DFT results

Within PBE+D3(BJ), rhombohedral dimolybdenum nitride (R-3m, #166) is found to have a volume of 11.8 Å³/atom. As measured, Mo2N (I41/amd) has a volume of 11.76 Å³/atom (diffraction).
Within PET-OMat-S (machine-learned potential), ScNbSn4 (F222) is found to have a volume of 22.4 Å³/atom.
Within GGA-PBEsol, cubic Hg2CuZr (F-43m, #216) (+1% biaxial strain parallel to (001)) is found to have a volume of 18.2 Å³/atom. In experiments on unstrained Hg2CuZr (F-43m), the volume is 21.07 Å³/atom (diffraction).
Within r²SCAN, tetragonal BiAl2As (P-4m2, #115) is found to have a volume of 27.1 Å³/atom.
Within AM05, NiAs-type BiRh is found to have a volume of 20.5 Å³/atom. As measured, it has a volume of 20.55 Å³/atom (diffraction).
Within rigid-ion Morse (force field), orthorhombic SnSi2O6 (C222, #21) (+1% strain applied along the [010] axis) is found to have a volume of 16.9 Å³/atom.
Cu6Ir3Pt (P-6m2) was studied in PET-OMAD-S (machine-learned potential), where its volume equals 12.9 Å³/atom.
Within GGA-PBE, rhombohedral Pb2SeTe (R-3m, #166) is found to have a volume of 32.6 Å³/atom.